pyrite-type PtSb2 (Pa-3); B3LYP; cell volume per atom: 23.9 Å^3/atom; vs measured: volume 22.28 Å³/atom (diffraction)
tetragonal CsPb2Br5 (I4/mcm, tetragonal); BLYP; cell volume per atom: 41.7 Å^3/atom
Cs4Ge(P2Se6)2 (Pca21); rVV10; cell volume per atom: 32.0 Å^3/atom; vs measured: volume 32.01 Å³/atom (293 K, diffraction)
nickel thiophosphate (C2/m, monoclinic); PBE+U; cell volume per atom: 22.6 Å^3/atom